DFT results

| Compound | Space group | Case | Method | Result | experiment |
|---|---|---|---|---|---|
| α-ScO(OH) | Pnma | - | AMSET without the carriers' screening of phonons (r²SCAN's bands fitted to HSE06's, with spin-orbit coupling) | n-type carrier mobility at room temperature computed with AMSET 11 cm² V⁻¹ s⁻¹; maximum n-type power factor at room temperature (AMSET) 9.9 μW/(cm K²); AMSET thermopower at n = 10¹⁹ cm⁻³ and T = 300 K -473 μV/K; maximum n-type thermoelectric figure of merit at room temperature for an assumed κ_L 0.26; μ_e (AMSET, 300 K, second-best axis) 10 cm² V⁻¹ s⁻¹; polar optical phonon scattering rate of electrons in the pure crystal at room temperature 61.4 per ps | - |
| Zn2GeS4 | I-42m | - | AMSET without the carriers' screening of phonons (r²SCAN's bands fitted to HSE06's, with spin-orbit coupling) | n-type carrier mobility at room temperature computed with AMSET 137 cm² V⁻¹ s⁻¹; maximum n-type power factor at room temperature (AMSET) 2.2 μW/(cm K²); AMSET thermopower at n = 10¹⁹ cm⁻³ and T = 300 K -144 μV/K; maximum n-type thermoelectric figure of merit at room temperature for an assumed κ_L 0.06; μ_e (AMSET, 300 K, second-best axis) 142 cm² V⁻¹ s⁻¹; polar optical phonon scattering rate of electrons in the pure crystal at room temperature 41.5 per ps | - |
| Mg2ZnO3 | P-3m1 | temperature: 300, bands: hse06, carriers: electrons, doping: 19 | AMSET (r²SCAN's bands fitted to HSE06's, without spin-orbit coupling) | n-type carrier mobility at room temperature computed with AMSET 157 cm² V⁻¹ s⁻¹; μ_e (AMSET, 300 K, second-best axis) 160 cm² V⁻¹ s⁻¹; POP share of the total electron scattering rate at room temperature (pure crystal) 97 %; polar optical phonon scattering rate of electrons in the pure crystal at room temperature 31.8 per ps; AMSET-calculated mobility at room temperature for an electron concentration of 10¹⁹ cm⁻³ 127 cm² V⁻¹ s⁻¹; AMSET n-type conductivity at room temperature for n = 10¹⁹ cm⁻³ 203 S/cm | - |
| SbSiTe3 | R-3 | temperature: 300, bands: hse06, carriers: electrons, doping: 19 | AMSET without the carriers' screening of phonons (r²SCAN's bands fitted to HSE06's, without spin-orbit coupling) | n-type carrier mobility at room temperature computed with AMSET 514 cm² V⁻¹ s⁻¹; μ_e (AMSET, 300 K, second-best axis) 683 cm² V⁻¹ s⁻¹; POP share of the total electron scattering rate at room temperature (pure crystal) 94 %; polar optical phonon scattering rate of electrons in the pure crystal at room temperature 20.8 per ps; AMSET-calculated mobility at room temperature for an electron concentration of 10¹⁹ cm⁻³ 261 cm² V⁻¹ s⁻¹; AMSET n-type conductivity at room temperature for n = 10¹⁹ cm⁻³ 418 S/cm | - |
| Cd4GeS6 | Cc | - | AMSET without the carriers' screening of phonons (r²SCAN's bands fitted to HSE06's, with spin-orbit coupling) | n-type carrier mobility at room temperature computed with AMSET 89 cm² V⁻¹ s⁻¹; maximum n-type power factor at room temperature (AMSET) 1.7 μW/(cm K²); AMSET thermopower at n = 10¹⁹ cm⁻³ and T = 300 K -129 μV/K; maximum n-type thermoelectric figure of merit at room temperature for an assumed κ_L 0.05; μ_e (AMSET, 300 K, second-best axis) 85 cm² V⁻¹ s⁻¹; polar optical phonon scattering rate of electrons in the pure crystal at room temperature 83.0 per ps | - |
| orthorhombic BaSi2 | Pnma | temperature: 300, carriers: electrons, doping: 19 | AMSET in r²SCAN with spin-orbit coupling | n-type carrier mobility at room temperature computed with AMSET 34 cm² V⁻¹ s⁻¹; AMSET thermopower at n = 10¹⁹ cm⁻³ and T = 300 K -288 μV/K; maximum n-type power factor at room temperature (AMSET) 12.8 μW/(cm K²) | BaSi2 (Pnma): electron mobility = 816 cm²/(V s) (film, 250 nm, 5e+15 carriers per cm³, 300 K, Hall mobility, van der Pauw Hall effect) |
| ordered GeTe0.75Se0.25 | R3m | - | AMSET without the carriers' screening of phonons (r²SCAN's bands fitted to HSE06's, with spin-orbit coupling) | n-type carrier mobility at room temperature computed with AMSET 167 cm² V⁻¹ s⁻¹; maximum n-type power factor at room temperature (AMSET) 15.2 μW/(cm K²); AMSET thermopower at n = 10¹⁹ cm⁻³ and T = 300 K -222 μV/K; maximum n-type thermoelectric figure of merit at room temperature for an assumed κ_L 0.34; μ_e (AMSET, 300 K, second-best axis) 100 cm² V⁻¹ s⁻¹; polar optical phonon scattering rate of electrons in the pure crystal at room temperature 27.0 per ps | - |
| Zn2Al2S5 | C2 | temperature: 300, bands: hse06, carriers: electrons, doping: 19 | AMSET without the carriers' screening of phonons (r²SCAN's bands fitted to HSE06's, without spin-orbit coupling) | n-type carrier mobility at room temperature computed with AMSET 108 cm² V⁻¹ s⁻¹; μ_e (AMSET, 300 K, second-best axis) 100 cm² V⁻¹ s⁻¹; POP share of the total electron scattering rate at room temperature (pure crystal) 96 %; polar optical phonon scattering rate of electrons in the pure crystal at room temperature 44.0 per ps; AMSET-calculated mobility at room temperature for an electron concentration of 10¹⁹ cm⁻³ 58 cm² V⁻¹ s⁻¹; AMSET n-type conductivity at room temperature for n = 10¹⁹ cm⁻³ 92 S/cm | - |